HSE06 hybrid DFT predicts that BiB$_{2}$AsO$_{6}$ (P1, no. 1) has a theoretical lowest direct bandgap of 4.59 eV, a theoretical band gap with SOC of 3.99 eV, a ρ$_{calc}$ of 5.02 g/cm^3 and an energy relative to competing phases of 44 meV atom⁻¹.
r2SCAN meta-GGA predicts that In$_{4}$Ga$_{2}$Bi$_{3}$ (R$\bar{3}$m, no. 166) has a volume per atom of 27.0 A^3/atom.
r2SCAN+U gives CdFeF$_{5}$ (Immm, no. 71) a maximum local magnetic moment of 4.06 μ_B, a volume magnetization μ$_{0M}$ of 0.00 T and an E(lowest non-FM order) − E(FM) of -63 meV per magnetic atom.
r2SCAN+rVV10 predicts that LaMgSnI (P$\bar{3}$m1, no. 164) has a ρ$_{calc}$ of 4.89 g/cm^3, an energy relative to competing phases of 3 meV atom⁻¹ and a cohesive energy of the solid of 3.77 eV per atom.
r2SCAN+D4 predicts that C$_{5}$H$_{9}$O$_{3}$NS (P1, no. 1) has a volume per atom of 9.1 A^3/atom. Experiment gives it a volume of 9.70 Å³/atom (298 K, diffraction).
DFT (PBE) gives BiAsO$_{4}$ (I4$_{1}$/amd, no. 141) an E$_{form}$ of -1.28 eV per atom. In experiments on BiAsO4 (phase not stated), the formation enthalpy is -795.21 kJ/mol, or -1.3736 eV/atom (298.15 K).
HSE06 hybrid DFT predicts that Li$_{4}$O(O$_{2}$) (R$\bar{3}$m, no. 166) has a theoretical lowest direct bandgap of 5.26 eV.
r2SCAN+rVV10 predicts that WSe$_{6}$ICl$_{6}$ (P$\bar{1}$, no. 2) has a theoretical band gap of 0.29 eV.
r2SCAN+rVV10 gives CuZnAlCrSe$_{4}$ (C2, no. 5) a maximum local magnetic moment of 3.48 μ_B, a volume magnetization μ$_{0M}$ of 0.26 T, an abs((N_↑ − N_↓)/(N_↑ + N_↓)) at E$_{F}$ of 100 % and an E(lowest non-FM order) − E(FM) of 10.1 meV per magnetic atom.
LDA against the same mixture predicts that Co$_{2}$RhSn (F$\bar{4}$3m, no. 216) (compare: mixture) has a LDA energy relative to the mixture of competing phases of 187 meV atom⁻¹.
r2SCAN+rVV10 predicts that Rb$_{2}$Ac$_{2}$ZnTe$_{5}$ (C2/m, no. 12) has a net spin moment of 0.00 μ_B/atom.
HSE06 hybrid DFT gives Hf$_{2}$GeO$_{6}$ (P321, no. 150) a net spin moment of 0.00 μ_B/atom.
HSE06 hybrid DFT predicts that CuF$_{3}$ (R$\bar{3}$c, no. 167) has a theoretical band gap of 3.65 eV.
r2SCAN meta-GGA predicts that Pb$_{2}$Bi$_{2}$O$_{4}$Te (I4/mmm, no. 139) has an E$_{form}$ of -1.08 eV per atom.
PBEsol+DMFT at 600 K predicts that 1:2 ordered perovskite Sr$_{3}$NiTa$_{2}$O$_{9}$ has a proportion of states on the magnetic ions at that gap's poorer edge of 1 %.
an independent-particle absorption spectrum (r2SCAN+rVV10, shifted to HSE06's gap) gives Ba$_{2}$VSeS$_{4}$ (P$\bar{1}$, no. 2) (gap: HSE06, wavelength: 589, thickness: 500) a theoretical blueshift of the optical absorption onset from the electronic band gap of 0.13 eV, a spread in the absorption edge across light polarizations of 0.14 eV, an α at λ = 589 nm of 0.43 per μm, a maximum theoretical power conversion efficiency (PCE) of a solar absorber layer 500 nm thick of 18.7 %, a 589 nm refractive index of 2.95 and a birefringence value (Δn) at λ = 589 nm of 0.226.